MACE-MPA-0 (machine-learned potential) gives BaAl2Ga2O7 (P63/m) (at 4.5 GPa) a GH of 70.46 GPa, an E_Hill of 184.0 GPa, a C11 of 243.7 GPa, a C12 of 127.6 GPa, a C13 of 92.49 GPa and a C33 of 310.6 GPa.
TM predicts that Sn2S3Se (P-1) (remark: doubtful: it includes the strain energy of another functional's geometry) has an enthalpy of formation of -0.5 eV atom⁻¹.
r²SCAN gives BaAl2TiO6 (R3) (R3 order with 67% unlike pairs) an atomic volume of 13 Å3/atom.
GGA-PBEsol predicts that CoFe8Ni3 (P2/m) has a density of 8.531 g/cm³, an average nearest-neighbor distance of 2.409 Å, a lattice parameter a of 4.866 Å, a lattice constant b of 3.879 Å, a lattice constant c of 7.047 Å and an angle β between the conventional lattice vectors a and c of 94.02 °.
PET-OMat-S (machine-learned potential) gives Fe3Ni (P2/m) an enthalpy of formation of 0.0 eV atom⁻¹.
LDA predicts that MoRuCo (Amm2) (+0.5% biaxial strain in the (001) plane) has a calculated E_gap of 0.0 eV.
HSE12 predicts that HfBi (P2_13) has an atomic volume of 24 Å3/atom.
MACE-MPA-0 (machine-learned potential) predicts that Ti2Sb (P63/mmc) has a bulk modulus B of 128 GPa.
HSE predicts that Cd5Hg2STe6 (Cm) has a calculated Eg (direct) of 0.961 eV.
GGA-PBEsol gives MnAu4CuGa2 (P4/mmm) (on the lattice of MnRh4CuGa2) a calculated E_gap of 0.0 eV.
HSE predicts that Ir3Pt2Al5 (P4/mmm) (+2% biaxial strain in the (001) plane) has a calculated E_gap of 0.0 eV.
BLYP gives YbMnSb2 (P4/nmm) (spins up-down-up-down) (remark: doubtful) an energy relative to the ferromagnetically initialized state of 4.083 meV per Mn atom.
GGA-PBEsol gives Ba2FeNbO6 (P4/mmm) (P4/mmm order with 33% unlike pairs) a density of states N(E) averaged over approximately EF ± 0.4 eV of 0.238 states/eV per atom, a spin polarization near EF of -36.42 %, a largest atomic spin magnetic moment of 3.271 μ_B and a relative energy vs. Fm-3m ordering of 4.146 meV/atom.
ωB97X gives C12H4I4Se2S4 (P-1) (at 8 GPa) a calculated Eg (direct) of 3.701 eV.
M06-HF predicts that Ag2InGaO4 (P-3m1) has a median optical transition energy E_med of 16.40 eV.
In experiments on unstrained AgAlS2 (P3m1), the volume is 18.14 Å³/atom (diffraction). HSE predicts that AgAlS2 (Pna2_1) (+1.5% uniaxial strain along [001]) has an atomic volume of 22 Å3/atom.